DFT results

Crystal & Space group & Case & Functional & Remark & Result & experiment \\
\hline
chalcopyrite ZnSiAs2 & I-42d & - & PBEsol & without LO-TO splitting & highest-frequency Γ mode without LO–TO splitting 390 cm^-1 & - \\
TiCo & Pm-3m & -3% biaxial strain in the (001) plane & PBEsol & not the ground state & atomic volume 12 Å³/atom & - \\
TiHfNbN3 & P3m1 & - & r2SCAN & - & density 9.409 g/cm3; average nearest-neighbor distance 2.174 angstrom; cell parameter a 3.113 angstrom; lattice constant c 7.598 angstrom & - \\
spinel Y2CdS4 & Fd-3m & +3% biaxial strain in the (001) plane & PBEsol & - & electron effective mass m* 0.22 mₑ & - \\
TiNbCN & P4/mmm & on the lattice of HfNbCN & r2SCAN & - & D(E) averaged from about 0.2 eV below to about 0.2 eV above E_F 0.424 states/eV per atom; mean carrier speed at the Fermi energy 6.719 10⁵ m/s & - \\
YSc2N3 & P-3m1 & - & PET-OMat-S+D3(BJ) (machine-learned potential) & - & minimum optical phonon frequency ω_min at the Γ point (imaginary modes negative) 152.1 cm^-1 & - \\
zinc-blende indium(III) antimonide & - & - & LDA & - & K_0 46 GPa & bulk modulus 46.9 GPa (298 K, adiabatic) \\
Sb2O3 & P-421c & - & PBE & - & calculated min. direct gap 1.833 eV & Sb2O3 (Pccn): optical gap 3.32 eV (taking the transition as direct, at an unstated temperature, by diffuse reflectance, on a powder) \\
ordered Si0.5Sn0.5 & P3m1 & -1.5% biaxial strain in the (0001) plane & r2SCAN & - & D(E) averaged from about 0.2 eV below to about 0.2 eV above E_F 0.163 states/eV per atom & - \\
La2ScAlO6 & R-3 & - & PBE & - & cell parameter a 5.617 angstrom; lattice constant c 13.54 angstrom; density 6.002 g/cm3; average nearest-neighbor distance 2.048 angstrom; shortest bond length from O to its first coordination sphere 1.936 angstrom; distance from oxygen to the furthest atom in its first coordination sphere 2.091 angstrom & - \\
ScLuAl2O6 & P21/c & at 12 GPa & r2SCAN & - & cell parameter a 7.645 angstrom; lattice parameter b 5.180 angstrom; lattice constant c 5.227 angstrom; density 5.975 g/cm3; average nearest-neighbor distance 1.842 angstrom; shortest bond length from Al to its first coordination sphere 1.718 angstrom & - \\
W6ZnSiS6 & P-6 & - & PET-OMAD-S (machine-learned potential) & - & C44 12.08 GPa & - \\
ordered Mg0.4Cd0.2Zn0.4O & Imm2 & - & PBEsol & - & K_0 126 GPa & - \\
ZrO2 & Fm-3m & on the lattice of CeO2 & MACE-MPA-0 (machine-learned potential) & without LO-TO splitting & highest-frequency Γ mode without LO–TO splitting 430 cm^-1 & unstrained ZrO2 (monoclinic, P21/c): highest zone-centre phonon 757 cm⁻¹ (highest Raman-active mode, Raman spectroscopy) \\
α-silicon nitride & - & +0.8% biaxial strain in the (10-10) plane & HSE06@PBE & - & calculated min. direct gap 6.186 eV & unstrained Si3N4 (P31c): optical gap 5.6 eV (powder, diffuse reflectance edge) \\
B2 nickel monoaluminide & Pm-3m & - & PBE+SOC & - & D(E) averaged from about 0.2 eV below to about 0.2 eV above E_F 0.430 states/eV per atom & - \\
MnAs2O6 & P-31m & - & revPBE & - & minimum optical phonon frequency ω_min at the Γ point (imaginary modes negative) 145.0 cm^-1 & - \\
PdMnTe2Se2 & P2/m & - & PBEsol & - & Mn-site bond length averaged over the 6 nearest neighbours 2.499 angstrom & - \\
TiHf2NbO8 & Cmm2 & - & SevenNet-l3i5 (machine-learned potential) & without LO-TO splitting & highest-frequency Γ mode without LO–TO splitting 701 cm^-1 & - \\
MoCoSi & F-43m & - & r2SCAN & - & atomic volume 14 Å³/atom & - \\
ordered W0.5Mo0.5S2 & P-6m2 & +3% biaxial strain in the (0001) plane & HSE06@PBE & - & calculated band gap 1.0 eV & unstrained W0.5Mo0.5S2 (alloy, P63/mmc): band gap 1.4 eV (photoluminescence at ambient conditions) \\
MgBi2SnO6 & Cm & - & PBE & - & atomic volume 14 Å³/atom & - \\
α-calcium fluoride & - & - & PBE & doubtful; without LO-TO splitting & highest-frequency Γ mode without LO–TO splitting 305 cm^-1 & highest zone-centre phonon 320 cm⁻¹ (fluorite, Raman spectroscopy) \\
AlCu & R-3m & - & PBE+D3(BJ) & - & calculated band gap 0.0 eV & AlCu (C2/m): band gap 0 eV (metallic, no gap) \\
ordered Sn0.25Si0.25Ge0.5 & P-4m2 & -1% biaxial strain in the (001) plane & PBE0 & - & calculated band gap 1.2 eV & - \\
MoRuSi & F-43m & - & PBE & without LO-TO splitting & highest-frequency Γ mode without LO–TO splitting 303 cm^-1 & - \\
ordered SrZr0.5Hf0.5O3 & P4/mmm & - & LDA & - & atomic volume 14 Å³/atom & - \\
WMoO6 & Fm-3m & +1.2% biaxial strain in the (001) plane & HSE06@PBE & doubtful: the smearing may have much effect on the result & calculated min. direct gap 1.532 eV & - \\
wurtzite gallium(III) nitride & - & at 1.5 GPa & GW (G0W0 from PBE) & - & calculated min. direct gap 2.521 eV & GaN (wurtzite, P63mc) at ambient pressure: band gap 3.42 eV (300 K) \\
face-centered cubic elemental silver & - & - & RPBE & - & mean carrier speed at the Fermi energy 14.07 10⁵ m/s; modulus of rigidity (Hill average) 26.63 GPa; Young's modulus (Voigt–Reuss–Hill average) 72.39 GPa; C11 103.9 GPa; C12 76.61 GPa; C44 41.60 GPa & shear modulus 29 GPa (fcc), Young's modulus 80 GPa (fcc), C11 124 GPa (fcc, 298 K), C12 89.4 GPa (single crystal), C44 46 GPa (single crystal, 300 K) \\
CGeSi14 & P-42m & - & PBEsol & doubtful: the gap is so narrow that the bands may be crossed or inverted & calculated min. direct gap 0.170 eV & - \\
ordered Hg0.5Zn0.5S0.75Se0.25 & Pm & - & r2SCAN+D3(BJ) & doubtful: it includes the strain energy of another functional's geometry & formation enthalpy -0.6 eV atom⁻¹ & - \\